According to r²SCAN, hexagonal MnNi$_6$Mg (P-6m2) has a magnetic moment of 0.89 μB/atom. At the r²SCAN level, orthorhombic IrCr$_2$SbO$_8$ (Cmmm) (remark: doubtful) shows a magnetic moment of 0.33 μB/atom. At the vdW-DF-cx level, triclinic MnPd$_4$Cu (P-1) shows a magnetic moment of 0.00 μB/atom. According to GGA-PBEsol, tetragonal MgFe$_2$B$_2$ (I4/mmm) has a magnetic moment of 0.00 μB/atom. At the HSE03 level, NpBr3 (P63/m) (+2.4% biaxial strain in the (0001) plane) shows a magnetic moment of 1.00 μB/atom. According to mBEEF, orthorhombic MoWRh$_2$Co$_4$ (Amm2) has a magnetic moment of 0.44 μB/atom. According to r²SCAN, tetragonal Fe$_4$PtPd$_3$ (P4/mmm) has a magnetic moment of 1.75 μB/atom. At the GGA-PBEsol level, Gd6CoTe2 (P-62m) (-3% uniaxial strain along [0001]) shows a magnetic moment of 4.95 μB/atom. At the GGA-PBEsol level, orthorhombic MnGe$_4$ (Fmmm) shows a magnetic moment of 0.00 μB/atom. According to DFT-LDA, MnCo2Ge (Fm-3m) has a magnetic moment of 1.25 μB/atom. As measured, it has a saturation moment per atom of 1.278 μB (saturation magnetisation). At the HSE level, MgLa2CoCu (P4/mmm) (on the lattice of MgLa2CoAg) shows a magnetic moment of 0.00 μB/atom. At the HSE level, hexagonal NbMnAl (P6$_3$/mmc) (ferromagnetic (11-20) planes stacked antiferromagnetically) shows a magnetic moment of 0.00 μB/atom. At the HSE level, HoFe3Zn2 (P6/mmm) shows a magnetic moment of 1.85 μB/atom. At the r²SCAN level, Y2CoNi4Si3 (P-4m2) shows a magnetic moment of 0.24 μB/atom. According to r²SCAN, tetragonal CrPt$_4$NiP (P4/mmm) has a magnetic moment of 0.47 μB/atom. At the r²SCAN level, tetragonal Sc$_2$IrRuCo$_4$C$_2$ (I4/mmm) shows a magnetic moment of 0.44 μB/atom. According to r²SCAN, orthorhombic CoPt$_6$Ni$_5$ (Immm) has a magnetic moment of 0.74 μB/atom. According to PBEsol+SOC, tetragonal Eu$_2$Zn$_7$Al (P-4m2) has a magnetic moment of 1.37 μB/atom. According to BEEF-vdW, cubic NaAc$_2$FeS$_6$ (Fm-3m) has a magnetic moment of 0.29 μB/atom. According to GGA-PBEsol, cubic ZrRuFeSn (F-43m) (lattice fixed to that of ZrRuFeGe) has a magnetic moment of 0.00 μB/atom. At the r2SCAN+SOC level, trigonal RbCrTeO$_6$ (P312) (at p = 5 GPa) shows a magnetic moment of 0.11 μB/atom. At the vdW-DF2 level, Cu4Co8Sn3Si (R-3m) (at 4 GPa) shows a magnetic moment of 0.02 μB/atom. According to TM, Cr4WC4N (R-3m) has a magnetic moment of 0.80 μB/atom. According to DFT-LDA, monoclinic CaCoF$_5$ (C2/m) (biaxial ε$_∥$ = -3%, (001) plane) has a magnetic moment of 0.00 μB/atom. At the GGA-PBEsol level, tetragonal CrNi$_6$Al (P4/mmm) (lattice fixed to that of CrNi$_6$Sn) shows a magnetic moment of 0.16 μB/atom. According to GGA-PBEsol, rhombohedral MnRh$_2$Al$_4$ (R-3m) has a magnetic moment of 0.43 μB/atom. At the GAM level, tetragonal CsRbIrCl$_4$Br$_2$ (I-4m2) (under biaxial strain of +3.6% in the (001) plane, other dimensions fixed) shows a magnetic moment of 0.11 μB/atom. At the N12-SX level, orthorhombic Mg$_3$MnO$_4$ (Cmmm) shows a magnetic moment of 0.00 μB/atom. According to GGA-PBEsol, Fe9O10 (P-1) (remark: not the ground state) has a magnetic moment of 1.99 μB/atom. According to r²SCAN, cubic NaMoIn$_2$F$_6$ (Fm-3m) has a magnetic moment of 0.30 μB/atom. According to HSE, FeCuSi (Cmcm) has a magnetic moment of 0.00 μB/atom. At the GGA-PBEsol level, tetragonal EuCo$_4$P$_3$ (P4/mmm) (biaxial ε$_∥$ = -2%, (001) plane) shows a magnetic moment of 0.85 μB/atom.